Simulation summary

| formula | symmetry | system | theory | volume [Å3/atom] | measured |
|---|---|---|---|---|---|
| hexagonal W2MoC3 | P-6m2, No. 187 | - | PBE | 10 | - |
| CdZnS2 | P-4m2 | -1.2% biaxial strain in the (001) plane | RPBE | 24 | - |
| rhombohedral KYS2 | R-3m, No. 166 | at 4 GPa | PBEsol | 23 | KYS2 (R-3m) at ambient pressure: volume 25.54 Å³/atom (293 K, diffraction) |
| Tl | Im-3m | - | PBE | 32 | volume 29.25 Å³/atom (diffraction) |
| cubic SiB6 | - | - | PBEsol | 10 | volume 10.06 Å³/atom (diffraction) |
| bcc Ta | - | +1% biaxial strain in the (001) plane | spline MEAM (force field) | 18 | unstrained Ta (Im-3m): volume 18.06 Å³/atom (diffraction) |
| α-Al | - | - | PBEsol | 16 | volume 16.60 Å³/atom (diffraction) |
| tetragonal TaAgCuAl | P4mm, No. 99 | - | PBE | 16 | - |
| hexagonal LuAuGe | P63mc, No. 186 | - | PBEsol | 19 | volume 19.68 Å³/atom (diffraction) |
| trigonal Y2AlN3 | P-3m1, No. 164 | - | PBE | 13 | - |
| 3R delafossite YCuO2 | - | - | r²SCAN | 15 | - |
| trigonal Cu2Al3 | P-3m1, No. 164 | - | rVV10 | 15 | - |